Computed values

We ran revPBE on claudetite (As2O3) (remark: it relaxed far from the starting structure) and found that its unit-cell edge length a is 4.796 angstrom, its lattice constant b is 17.613 angstrom, its c-axis lattice parameter is 7.539 angstrom and its lattice parameter β is 126.68 deg. As measured, it has a = 4.546, b = 13.001 Å (X-ray diffraction, on the paper's own axes).
We ran PBE0 on YAG (Y3Al5O12) (on the r2SCAN structure) and found that its theoretical bandgap is 7.0 eV. In the lab, it shows an optical gap of 6.2 eV (garnet, approximate, ultraviolet absorption).
When SbAs [R3m] is calculated with SCAN, the unit-cell edge length a is 4.070 angstrom and the c-axis lattice parameter is 10.597 angstrom. As measured, it has a = 4.066, c = 10.889 Å (single crystal, 295 K, single-crystal X-ray diffraction).
When zircon-type DyVO4 is calculated with AM05, the unit-cell edge length a is 7.125 angstrom and the c-axis lattice parameter is 6.233 angstrom. In the lab, DyVO4 (I41/amd) shows a = 7.143, c = 6.313 Å (zircon).
We ran revPBE+D3 on TiCoSn [F-43m] and found that its cell volume per atom is 17 Å3/atom. As measured, it has a volume of 17.97 Å³/atom (diffraction).
When Cs2HfF6 [P-3m1] is calculated with r2SCANh (remark: the highest of several in any direction), the zone-center LO phonon frequency is 537 1/cm.
We ran vdW-DF3-opt2 on strontianite (SrCO3) [Pnma] and found that its unit-cell edge length a is 5.947 angstrom, its lattice constant b is 5.116 angstrom and its c-axis lattice parameter is 8.408 angstrom. In the lab, it shows a = 6.02, b = 5.093, c = 8.376 Å (diffraction, on the paper's own axes).
When 3C-SiC [F-43m] is calculated with r2SCANh, the theoretical bandgap is 2.3 eV. Experiment gives it a band gap of 2.4 eV (3C, indirect).
We ran PBE+D3 on cubic Ag2MoO4 (remark: D3 may have made this false; of the electrons alone, at long wavelengths) and found that its refraction index is 2.30 and its birefringence magnitude is 0.000.
When calciotantite (CaTa4O11) is calculated with PBE0, the ion-clamped dielectric constant is 4.34.
When L21 Ni2VGa is calculated with optB86b-vdW, the Ni spin moment is 0.00 μ_B and the V spin moment is 0.00 μ_B.
When Heusler Ni2TiGa [Fm-3m] is calculated with rVV10, the unit-cell edge length a is 5.918 angstrom. Measurements on Ni2TiGa (Fm-3m) find a = 5.88 Å (diffraction).
We ran r2SCAN+D4 on Ti2CS MAX phase and found that its formation energy from the elements is -1.5 eV/atom.
We ran AM05 on tetragonal TlSe and found that its formation energy from the elements is -0.3 eV/atom. Measurements on it find a formation enthalpy of -14.65 kcal/mol (298 K).
We ran BEEF-vdW on tetragonal ADA (NH6AsO4) and found that its cell volume per atom is 10 Å3/atom. Measurements on it find a volume of 9.53 Å³/atom (diffraction).
When Tl3TaS4 [I-43m] is calculated with r2SCAN, the formation energy from the elements is -0.8 eV/atom.
When RbBiGeS4 [P2_1/c] is calculated with PBE, the unit-cell edge length a is 6.738 angstrom, the lattice constant b is 6.961 angstrom, the c-axis lattice parameter is 18.304 angstrom and the lattice parameter β is 107.55 deg.
We ran PBEsol on rock-salt YN [Fm-3m] and found that its theoretical bandgap is 0.1 eV. When YN (Fm-3m) is measured, the band gap is 1.5 eV.
We ran RPBE on Ti2GeC MAX phase [P63/mmc] and found that its elastic stiffness c33 is 273 GPa, its elastic stiffness c44 is 109 GPa and its elastic stiffness c66 is 100 GPa.
When LaCuOTe [P4/nmm] is calculated with PBE, the unit-cell edge length a is 4.190 angstrom and the c-axis lattice parameter is 9.428 angstrom. Experimentally, it has a = 4.181, c = 9.342 Å (Rietveld refinement of powder diffraction).
We ran r2SCANh on CuV2S4 [Fd-3m] and found that its Cu spin moment is 0.13 μ_B and its V spin moment is 1.64 μ_B.
We ran PET-OMat (a learned potential that was trained on PBE), at its own relaxed structure and not DFT's on delta-TiH2 [Fm-3m] and found that its formation energy from the elements is -0.5 eV/atom. In the lab, it shows a formation enthalpy of -130.3 kJ/mol, or -0.4502 eV/atom (reaction calorimetry with H2 gas at 323 K).
When CaBi2 [Cmcm] is calculated with r2SCANh, the unit-cell edge length a is 4.754 angstrom, the lattice constant b is 17.291 angstrom and the c-axis lattice parameter is 4.535 angstrom. When it is measured, a = 4.697, b = 17.069, c = 4.613 Å (diffraction, on the paper's own axes).
We ran B3LYP on Heusler Mn2VGa and found that its cell volume per atom is 15 Å3/atom. Measurements on it find a volume of 14.15 Å³/atom (diffraction).